First-principles data

At the r2SCAN+rVV10 level, an isolated sheet of Bi₅SbSeTe₈ [Cm, no. 8] (2 layers) shows a valence band maximum below the vacuum level of 5.1 eV.

According to HSE06@PBE, a (010) slab of MgZnO₂ [C2/m, no. 12] (4.6 Å film) (remark: doubtful: the step to a band edge, which was taken from another method's bands, may not hold here) has a valence band maximum below the vacuum level of 5.9 eV.

At the BLYP level, a (112̄0) thin film of CdS (about 8 Å thick, with Te for the outermost S) shows a valence band maximum below the vacuum level of 5.3 eV.

At the optB88-vdW level, the (11-20) surface of Al2GaP2As [P3m1] (5.9 Å film) shows a valence band maximum below the vacuum level of 5.7 eV.

According to PBEsol, a (101̄0) slab of wurtzite ZnO (5.6 Å film) has a valence band maximum below the vacuum level of 5.9 eV. Experimentally, it has an ionisation energy of 7.82 eV ((10-10) face).

According to PBEsol, a (112̄0) slab of GaN [R3̄m, no. 166] (6.3 Å film) has a valence band maximum below the vacuum level of 4.3 eV. As measured, GaN (P63mc) has an ionisation energy of 7.5 eV (p-type; sum of electron affinity and band gap).

At the PBE level, an isolated sheet of Bi₂Te₂S shows a valence band maximum below the vacuum level of 5.5 eV.

At the r²SCAN level, the (001) surface of α-PbO2-type SnO2 [Pbcn] (10.6 Å film) shows a valence band maximum below the vacuum level of 7.6 eV. As measured, SnO2 (rutile, P42/mnm) has an ionisation energy of 8.5 eV.

According to PBEsol, the (010) surface of PbZrS3 [Pnma] (5.6 Å film) has a valence band maximum below the vacuum level of 5.4 eV.

At the LDA level, an isolated sheet of In₁₀AlGaTe₁₂ (remark: doubtful) shows a valence band maximum below the vacuum level of 5.6 eV.

According to r²SCAN, a (010) slab of Cd₅HgS₆ [Cm, no. 8] (6.3 Å film) has a valence band maximum below the vacuum level of 6.0 eV.

According to LDA, an isolated sheet of MoO₃ has a valence band maximum below the vacuum level of 8.7 eV.